Simulation summary

When O6Sr2TiZr (P4/mmm, No. 123) is calculated with PBE, the ΔEf is -3.17 eV per atom.
We ran PBEsol on CN3Nb4 (Pm-3m, No. 221) and found that its ΔEf is -1.07 eV per atom.
When Li3O6SbTi2 (C2/m, No. 12) is calculated with MACE-MPA-0 (machine-learned potential) (remark: doubtful: it relaxed to a cell whose proportions differ from the given one's by over 8%), the lowest zone-centre optic mode frequency (negative when imaginary) is -56.40 cm-1.
When HgZnS2 (P63mc) (+0.8% uniaxial strain along [11-20]) is calculated with r2SCAN (remark: without LO-TO splitting), the ω_max(Γ) is 332 cm-1.
When NaO3RbV (Cmcm, No. 63) is calculated with PBE+U, the magnetic moment is 0.17 μB per atom.
When ZrMoS4 (P-6m2) (+0.8% uniaxial strain along [0001]) is calculated with PBE+D3(BJ) (remark: doubtful), the DOS near EF (about ±0.2 eV) is 0.166 states/eV per atom.
When O4TiV (I-4m2, No. 119) ((001) biaxial strain, ε = +3.6%) is calculated with PBE, the strain along the (001) plane normal is -4.634 %.
When spinel Sn3N4 (Fd-3m) is calculated with PET-OMat-S (machine-learned potential), the volume per atom is 13.6 Å³/atom.
Experiment gives unstrained BiSCl (Pnma) a band gap of 1.9 eV (powder). We ran HSE06@PBE on demicheleite-(Cl) (bismuth sulfide chloride) (-4.5% uniaxial strain parallel to [010]) and found that its calculated min. direct gap is 2.726 eV.
When O4SiSn (P2_1, No. 4) (under 1.5 GPa) is calculated with RPBE+D3, the calculated min. direct gap is 2.499 eV.
We ran PBE0@PBE on AlGaIn2O6 (R3, No. 146) ((0001) biaxial strain, ε = -3%) and found that its calculated band gap is 4.49 eV.
We ran revPBE on C4MoZr3 (C2/m, No. 12) (+1.5% uniaxial strain parallel to [001]) and found that its DOS near EF (about ±0.2 eV) is 0.355 states/eV per atom.
We ran r2SCAN on CrNaO4Si (P2_13, No. 198) and found that its magnetic moment is 0.43 μB per atom.
When NbAl12 (Im-3) is calculated with revTPSS, the DOS near EF (about ±0.4 eV) is 0.465 states/eV per atom.
We ran PBE on CuF4Na2 (P2_1/c, No. 14) (+1% uniaxial strain parallel to [010]) (remark: doubtful) and found that its hole effective mass (harmonic mean over directions) is 8.248 m_e.
In the lab, Si0.5Ge0.5 (alloy, amorphous) shows an optical gap of 1.45 eV (film, hydrogenated a-Si,Ge:H, about 50 at.% Ge, glow discharge, Tauc plot). When wurtzite SiGe (P63mc) (-1.5% uniaxial strain along [1-100]) is calculated with LDA, the calculated band gap is 0.17 eV.
We ran PBE+D3(BJ) on InS (indium monosulfide) (R3m, No. 160) (fixed InSe cell) and found that its Hill shear modulus is 10.25 GPa, its E_VRH is 23.53 GPa, its stiffness matrix element C11 is 55.47 GPa, its stiffness matrix element C12 is 11.66 GPa and its stiffness matrix element C13 is 2.19 GPa.
When BF4ISr (F-43m, No. 216) is calculated with PBE (remark: without LO-TO splitting), the ω_max(Γ) is 987 cm-1.
When SiGe9 (R3m) is calculated with SevenNet-0 (machine-learned potential) (remark: without LO-TO splitting), the ω_max(Γ) is 315 cm-1.
When AsNbPTa (Imm2, No. 44) ((010) biaxial strain, ε = -3.6%) is calculated with SevenNet-0 (machine-learned potential), the volume per atom is 16.5 Å³/atom.
We ran r2SCAN+rVV10 on Ge3IrLa (I4mm, No. 107) ((001) biaxial strain, ε = +2%) and found that its DOS near EF (about ±0.2 eV) is 0.316 states/eV per atom.
When orthorhombic dimolybdenum carbide ((001) biaxial strain, ε = -1%) is calculated with MACE-MPA-0 (machine-learned potential), the E_strained − E_unstrained is 3.789 meV atom⁻¹ and the average in-plane normal stress (+ tensile, − compressive) is -4.900 GPa.
We ran r2SCAN on Cu4PdNiSn2 (Pmm2) and found that its volume per atom is 14.1 Å³/atom.
We ran RPBE on HfO6Pb2Sn (P4mm, No. 99) and found that its electron band mass is 0.38 m_e.